In the lab, Y2O3 (Ia-3) shows a formation enthalpy of -455.4 kcal/mol (cubic, 298 K).
Task: estimate the DFT (PBE) result for cubic yttria (remark: doubtful: it includes the strain energy of another functional's geometry).
Answer: energy of formation -3.6 eV/atom

Q: What does DFT (PBEsol) give for Li6CS (space group No. 187)?
A: The energy of formation is -0.3 eV/atom.

Q: What does DFT-LDA give for TiNiSi4 (space group No. 38) (remark: doubtful: it includes the strain energy of another functional's geometry)?
A: The energy of formation is -0.3 eV/atom.

When CaHCl (P4/nmm) is measured, the formation enthalpy is -504.2 kJ/mol (at 298 K).
Task: estimate the RPBE result for calcium hydride chloride (space group No. 194).
Answer: energy of formation -1.4 eV/atom

Q: What does revPBE+D3(BJ) give for Hg4SSeTe2 (space group No. 6)?
A: The energy of formation is -0.1 eV/atom.

Task: estimate the MACE-MPA-0 (machine-learned potential) result for Ag2PdSn (space group No. 6).
Answer: energy of formation -0.2 eV/atom

Q: What does SevenNet-l3i5 (machine-learned potential) give for ordered CeSi0.5Ge0.5 (space group No. 31)?
A: The energy of formation is -0.7 eV/atom.

Q: What does DFT (PBE) give for InGa2Al3As6 (space group No. 157)?
A: The energy of formation is -0.4 eV/atom.

Task: estimate the DFT (PBE) result for Ta2Sb (space group No. 194).
Answer: energy of formation 0.3 eV/atom

Q: What does DFT (PBEsol) give for Y2ScAlO6 (space group No. 225) (remark: doubtful: it includes the strain energy of another functional's geometry)?
A: The energy of formation is -3.3 eV/atom.

Task: estimate the PET-OMat-S (machine-learned potential) result for ZrSnH2 (space group No. 25) (remark: doubtful: it relaxed to a cell whose proportions differ from the given one's by over 8%).
Answer: energy of formation 0.0 eV/atom

Q: What does PBE+U give for Na3Ni2F7 (space group No. 139)?
A: The energy of formation is -2.6 eV/atom.

Task: estimate the DFT (PBEsol) result for ZnNiO2 (space group No. 166) (remark: doubtful: it includes the strain energy of another functional's geometry).
Answer: energy of formation -1.0 eV/atom

Q: What does DFT (PBE) give for HfPtS4 (space group No. 10) (remark: doubtful: it includes the strain energy of another functional's geometry)?
A: The energy of formation is -0.9 eV/atom.

Task: estimate the DFT (PBE) result for Zn2SnSiO6 (space group No. 146).
Answer: energy of formation -1.8 eV/atom

In the lab, NiAs (hexagonal, P63/mmc) shows a formation enthalpy of -72 kJ/mol (298 K).
Task: estimate the DFT (PBE) result for nickel arsenide (space group No. 36) (remark: doubtful: it includes the strain energy of another functional's geometry).
Answer: energy of formation -0.2 eV/atom